Calculated properties

* BaSnZr2O6 (#44): AM05 m_e* 0.64 m_e
* vaesite (NiS2): r²SCAN+SOC calculated electronic band gap 0.00 eV [experiment: band gap = 0.27 eV (vaesite, 300 K, approximate value)]
* B5N3PAs (#44): PBEsol minimum optical phonon frequency ω_min at the Γ point (imaginary modes negative) 165.0 1/cm
* ScIn2YN4 (R3m): MACE-MPA-0 (machine-learned potential) compression modulus 161 GPa
* alpha-BeO: PBEsol average volume per atom 6.9 A^3/atom [experiment: volume = 6.90 Å³/atom (diffraction)]
* Mg5ZnSe (#123): LDA D(E) averaged from about 0.2 eV below to about 0.2 eV above E_F 0.312 states/eV per atom
* V4Cr (#166): LDA average volume per atom 12.1 A^3/atom
* V5Pd (Cmmm): r²SCAN (remark: without LO-TO splitting) highest Γ-point phonon frequency 292 1/cm
* ZnCN2 (#166): GLLB-SC m_e* 0.66 m_e
* InFeB2O6 (#148), +1% uniaxial strain along [11-20]: MACE-MPA-0 (machine-learned potential) (remark: not the ground state) minimum optical phonon frequency ω_min at the Γ point (imaginary modes negative) 166.2 1/cm
* CaMn2NAs (#63): SOGGA maximum local spin moment 2.019 Bohr magnetons
* ZnAl2GeO6 (#146): r²SCAN ρ 5.254 g cm⁻³, mean NN distance 1.874 angstrom, unit-cell parameter a 4.881 angstrom, cell parameter along the c axis 13.23 angstrom, Ge-site bond length averaged over the 6 nearest neighbours 1.905 angstrom
* AgIn2 (#225): LAK average volume per atom 26.9 A^3/atom [experiment: AgIn2 (I4/mcm): volume = 22.17 Å³/atom (diffraction)]
* Cs3WO3F3 (#146): PBEsol unit-cell parameter a 6.697 angstrom, cell parameter along the c axis 16.36 angstrom, ρ 5.389 g cm⁻³, mean NN distance 2.230 angstrom
* WPtCu (#129), +1% biaxial strain in the (110) plane: MACE-MPA-0 (machine-learned potential) minimum optical phonon frequency ω_min at the Γ point (imaginary modes negative) 40.10 1/cm
* In4BSb5 (Imm2), +0.5% biaxial strain in the (001) plane: r²SCAN unit-cell parameter a 4.448 angstrom, lattice parameter b 22.43 angstrom, cell parameter along the c axis 6.294 angstrom, ρ 5.706 g cm⁻³, mean NN distance 2.625 angstrom, shortest In nearest-neighbour distance 2.797 angstrom